With HSE06, we obtain for Sn-site Sb (Sb_Sn) in stannite SnCdCu2S4 an emission width at 300 K (hole capture at charge 0) of 0.34 eV.

Calculations on a Ge interstitial (Ge_i) in Er2Ge2O7 [P41212] with r²SCAN with HSE06 band edges (remark: further charges may be stable) yield a classical barrier to nonradiative capture (electron capture at charge +4) of 0.27 eV.

Calculations on NbFeSn2 intermetallic [I4mm] with r²SCAN + spin-orbit coupling yield a magnetic anisotropy constant of 0.26 MJ/m³ and a magnetic anisotropy energy of 0.13 meV per magnetic atom.

Calculations on the holmium osmium boride HoOsB2 [Pnma] with r2SCAN yield a field gradient Vzz (Os) of 16.6 ×10²¹ V/m², a field gradient's asymmetry (Os) of 0.72, a quadrupole coupling size (Os) of 346 MHz, a highest NQR line (Os) of 187 MHz and a field gradient Vzz (B) of 0.35 ×10²¹ V/m².

Calculations on half-Heusler CoNbSb with r2SCAN yield a spin wave stiffness of 728 meV Å² and an exchange stiffness of 5.5 pJ/m.

With r2SCAN, we obtain for the cesium vanadium sulfide CsV4S8 [C2] an electron density of states mass of 1.6 m_e, an effective density of conduction states at 300 K of 5.3e+19 per cm³, a distance to the next conduction band of its spin of 0.20 eV, a distance to the conduction bottom of the other spin of 0.46 eV, a hole mass of 1.0 m_e and a hole density of states mass of 1.0 m_e.

Calculations on Ti2MnIn [P4/mmm] with r2SCAN yield an energy above hull of 62 meV/atom.

Calculations on NiRuRhPt intermetallic [I-4m2] with r2SCAN (remark: The state that began with all its spins parallel has lost its moments, and lies 4.9 meV per spin above this order in r2SCAN, which is far less than parallel spins do in the model. So its spins don't follow the model, and none of these values can be relied on) yield a Neel temperature of 68 K, a mean field temperature of 95 K, a Curie Weiss temperature of -64 K, a magnon bandwidth of 98 meV and a fastest magnon speed of 56 km/s.

Calculations on ZrFePt2 intermetallic [I4/mmm] with r2SCAN yield a field gradient Vzz (Pt) of 3.27 ×10²¹ V/m² and a field gradient's asymmetry (Pt) of 0.00.

Calculations on the hafnium zirconium iron silicide Hf2ZrFe4Si4 [Immm] with r²SCAN + spin-orbit coupling yield an orbital moments (spins along b, Fe) of 0.077 μB.

With r²SCAN+rVV10, we obtain for Ta2AgSe2S4 [C2/m] an energy above hull of 68 meV/atom, a cohesive energy of 4.94 eV/atom, a states at Fermi level of 0.29 per eV per atom, an unenhanced Sommerfeld coefficient of 6.12 mJ/(mol K²), a density of 6.65 g/cm³ and a formation energy with spin-orbit coupling of -0.764 eV/atom.

With r²SCAN+rVV10, we obtain for Pu2N2F7 [Cmmm] a field gradient Vzz (N) of -11.8 ×10²¹ V/m², a field gradient's asymmetry (N) of 0.02, a quadrupole coupling size (N) of 5.84 MHz and a highest NQR line (N) of 4.40 MHz.

Calculations on the calcium rhodium oxide Ca2RhO4 [Cmmm] with r2SCAN yield a Neel temperature of 24 K, a mean field temperature of 276 K and a magnon bandwidth of 326 meV.

Calculations on the calcium palladium platinum boride CaPd2PtB [P4/mmm] with r2SCAN yield a field gradient Vzz (Pt) of -18.1 ×10²¹ V/m² and a field gradient's asymmetry (Pt) of 0.00.

With HSE06 + spin-orbit coupling, we obtain for In0.4375Ga0.5625As0.3125Sb0.6875/In0.5625Al0.4375Sb on InAs0.5625Sb0.4375(001) (remark: a layer has next to no gap) an electron barrier from the first layer into the second of 0.766 eV and a calculated first layer's gap of 0.026 eV.

With r²SCAN+rVV10, we obtain for the cesium bismuth chloride Cs3Bi2Cl9 [P-3m1] a calculated band gap of 3.38 eV. Experimentally, Cs3Bi2Cl9 (Pnma) has an optical gap of 3.28 eV (spectroscopic ellipsometry).

Calculations on Li4SnOsO6 [C2] with r2SCAN yield a mean electron mass of 7.70 electron masses.

With r²SCAN+U, we obtain for the lithium cobalt iron oxide Li2CoFeO4 [Imma] a hole mass (along b) of 0.85 m_e and a hole mass (along a) of 3.2 m_e.

Calculations on Y3GaN [Cmcm] with r2SCAN yield an energy of formation of -1.09 eV per atom.

Calculations on PaOBr [P2/m] with r²SCAN+rVV10 yield a volume of 22.2 Å³ per atom.

With r²SCAN + spin-orbit coupling, we obtain for the strontium silver fluoride SrAg6F8 [R-3] (remark: The undoped crystal's own electrons and holes change the coefficient by 10 μV/K or more up to 10¹⁸ per cm³ at 600 K and up to 10¹⁹ at 900 K, and the second set's often at heavier doping and lower temperature too. Those values, of which some even have their sign reversed, hang on the gap, and on giving electrons and holes the same relaxation time. r2SCAN usually makes a gap too narrow. HSE06 gives these bands a gap of 2.39 eV; The holes are so heavy that they may hop rather than move in bands, which the calculation assumes) a undoped Seebeck coefficient (600 K) of -918 μV/K.

Calculations on RbLiBiF6 [P-31c] with HSE06 yield a calculated least direct gap of 1.60 eV and a calculated band gap with spin-orbit coupling of 1.47 eV.

With r2SCAN, we obtain for a neutral missing Y atom (v_Y) in CaFe2O4-type Y2SrO4 (Y-rich growth conditions, 4c site at fractional coordinates (0.08, 0.25, 0.39)) a unrelaxed formation energy of 14.90 eV.

Calculations on melt-quenched amorphous In0.1Ge0.05S0.85 with r2SCAN yield a static dielectric constant of 6.971.

Calculations on Cl on O's site next to Hf on Al's site in alpha-Al2O3 [R-3c] with PBE0 (remark: the host may rearrange around Cl_O–Hf_Al(-2); the host may rearrange around Cl_O(-1)) yield a binding energy (positive if they attract) (Cl_O(-1) + Hf_Al(-1) → Cl_O–Hf_Al(-2)) of 1.75 eV.

With HSE06, we obtain for the dysprosium vanadium oxide DyVO3 [P21/c] (remark: 4f levels left out) a calculated band gap of 2.79 eV.

With r2SCAN, we obtain for Au-197 Moessbauer spectrometry of calcium iridium gold carbide Ca2IrAuC [P4/mmm] a quadrupole splitting (Au) of 0.57 mm/s, a field gradient Vzz (Au) of 5.42 ×10²¹ V/m² and a field gradient's asymmetry (Au) of 0.00.

Calculations on ZrPdAu2 intermetallic [Pmmn] with r2SCAN yield a field gradient Vzz (Au) of 3.71 ×10²¹ V/m², a field gradient's asymmetry (Au) of 0.98, a quadrupole coupling size (Au) of 49.0 MHz and a highest NQR line (Au) of 28.2 MHz.

With r²SCAN + spin-orbit coupling, we obtain for CaCo2GeN [Cmcm] a magnetic anisotropy constant of 0.072 MJ/m³ and a magnetic anisotropy energy of 0.015 meV per magnetic atom.

With r²SCAN with HSE06 band edges, we obtain for N-site S (S_N) in Al17O21N3 [P1] (1a site at x = 0.48, y = 0.24, z = 0.51, growth conditions giving the lowest defect formation energy) (remark: further charges may be stable) a formation energy with Fermi level at valence band top (charge +1) of -1.49 eV.

Calculations on Yb2CdPb [Fm-3m] with r2SCAN yield a states at Fermi level with spin-orbit coupling of 0.86 per eV per atom.

With r2SCAN, we obtain for Ir-193 Moessbauer spectrometry of IrLaSiN [P4/nmm] a quadrupole splitting (Ir) of 1.86 mm/s, a field gradient Vzz (Ir) of 12.1 ×10²¹ V/m² and a field gradient's asymmetry (Ir) of 0.00.